Compound; Space group; System; measured; Functional; Remark; Result
RbPSe6; Pca21; -; a = 11.776, b = 6.858, c = 11.46 Å (293 K, diffraction, on the paper's own axes); PBE+D3; -; "lattice parameter a 11.835 Å; b-axis lattice constant 6.761 Å; c-axis lattice parameter 11.187 Å"
chalcostibite CuSbS2; Pnma; -; a = 6.018, b = 3.796, c = 14.495 Å (diffraction, on the paper's own axes); rev-vdW-DF2; -; "lattice parameter a 6.090 Å; b-axis lattice constant 3.807 Å; c-axis lattice parameter 14.401 Å"
hcp Co; -; -; a = 2.51, c = 4.07 Å (hcp); HSE06+D3; -; "lattice parameter a 2.451 Å; c-axis lattice parameter 4.359 Å"
zincblende InP; -; -; C44 = 45.6 GPa; DFT (PBE); -; "C33 86.8 GPa; C44 41.4 GPa; C66 41.4 GPa"
CaTiSiO5; C2/c; -; volume = 12.44 Å³/atom (diffraction); RPBE; -; average volume per atom 12 Å^3/atom
FeGe(OH)6; P1; -; -; vdW-DF-cx; -; heat of formation -1.2 eV/atom
Ru2CeSi2; I4/mmm; -; -; revTPSS; -; spin magnetic moment of Ce 0.43 μB
helvine (Mn4Be3Si3O12S); -; -; -; SCAN; -; "C33 171 GPa; C44 55.4 GPa; C66 55.4 GPa"
AlB2-type ScB2; P6/mmm; -; Young's modulus = 480 GPa (experiment quoted from Levchenko et al.); r2SCAN0; -; "isotropic shear modulus 216 GPa; isotropic Young's modulus 479 GPa; isotropic Poisson's ratio 0.109; C11 538 GPa; C12 53.4 GPa; C13 59.4 GPa"
Ti5Ge3; P63/mcm; -; a = 7.552, c = 5.234 Å (Mn5Si3 type (D8_8), X-ray diffraction); DFT (PBEsol); -; "lattice parameter a 7.499 Å; c-axis lattice parameter 5.146 Å"
Ag5SbS4; Cmc21; -; -; MS2; it relaxed far from the starting structure; heat of formation -0.1 eV/atom
cassiterite (SnO2); -; -; formation enthalpy = -580.7 kJ/mol, or -2.006 eV/atom (tetragonal, 298 K); r2SCAN+D4; -; heat of formation -1.9 eV/atom
full-Heusler SnHfRu2; -; -; -; r2SCAN meta-GGA; -; cohesion energy 6.24 eV/atom
beta-Na2S2; -; -; formation enthalpy = -398 kJ/mol (powder, 298.15 K, experimental value quoted from the National Bureau of Standards tables); HSE06+D3; -; heat of formation -1.0 eV/atom
In5RhCe; P4/mmm; -; -; r2SCAN meta-GGA; -; cohesion energy 3.63 eV/atom
P2Se5; P21/c; on the r2SCAN+rVV10 structure; -; r2SCAN0; -; calculated E_g 2.8 eV